Computed values

At the HSE06+D3 level, rock-salt potassium bromide shows a calculated E<sub>g</sub>^dir of 5.76 eV. In experiments on KBr (Fm-3m), the band gap is 7.4 eV.
According to rVV10, K1 O6 Te2 Y1 (space group #62) has a calculated E<sub>gap</sub> of 2.81 eV.
According to vdW-DF3-opt2, Ba1 Sn5 (space group #191) has a cell volume per atom of 29.9 Å^3/atom.
According to r2SCAN+D3, Ir3Ge7-type molybdenum antimonide has a net spin moment of 0.00 Bohr magnetons per atom.
At the optB86b-vdW level, Cl1 In1 S4 Sb2 (space group #12) shows a cell volume per atom of 24.2 Å^3/atom. In experiments on it, the volume is 24.32 Å³/atom (293 K, diffraction).
At the HSE06 level, C15 LuFe<sub>2</sub> shows a spin magnetic moment μ<sub>S</sub> on the lutetium atom of 0.54 μB and a spin magnetic moment μ<sub>S</sub> on the iron atom of 3.02 μB. Experiment gives it an ordered moment of 1.69 μB (polycrystal, for Fe, 4.2 K, 57Fe spin-echo NMR).
At the RPBE level, NiPS3 (space group C2/m) (remark: it relaxed far from the starting structure) shows a spin magnetic moment μ<sub>S</sub> on the nickel atom of 1.22 μB. When it is measured, the ordered moment is 1.05 μB (monoclinic layered honeycomb, for Ni, quoted from earlier experiment).
At the RPBE level, CsCl-type thallium bromide shows a bulk elastic modulus of 13 GPa. Experiment gives it a bulk modulus of 22.3 GPa (single crystal, 298 K, from single-crystal elastic constants).
According to revPBE+D3, FeSi-type PdGa has a longitudinal sound velocity of 4.91 km s⁻¹, a shear-wave speed of 2.50 km s⁻¹ and a characteristic Debye temperature Θ of 343 K.
According to BLYP, La1 P12 Ru4 (space group #204) has an aggregate shear modulus of 91.5 GPa, an isotropic Young's modulus of 224 GPa, an aggregate Poisson's ratio of 0.223, an elastic stiffness constant C<sub>11</sub> of 249 GPa, an elastic stiffness constant C<sub>12</sub> of 77.0 GPa and an elastic stiffness constant C<sub>13</sub> of 77.0 GPa.
At the LAK level, cerium monosulfide (CeS) (space group #225) shows a bulk elastic modulus of 74 GPa. In the lab, it shows a bulk modulus of 82 GPa.
At the PBE0 level, Co2 Fe1 Ga1 (space group #225) shows an a-axis length of 5.735 Å. In experiments on it, a = 5.737 Å (L2_1).